{"formula": "LiCa3OsO6", "sg": "R-3c", "expt.": "a = 9.274, c = 10.78 Å (290 K, diffraction)", "xc": "MS2", "lattice constant a [Å]": 9.233, "lattice constant c [Å]": 10.731}
{"formula": "Lu2O3", "sg": "Ia-3, cubic", "expt.": "a = 10.39 Å (D5_3 (bixbyite type), diffraction)", "xc": "r2SCAN+rVV10", "lattice constant a [Å]": 10.328}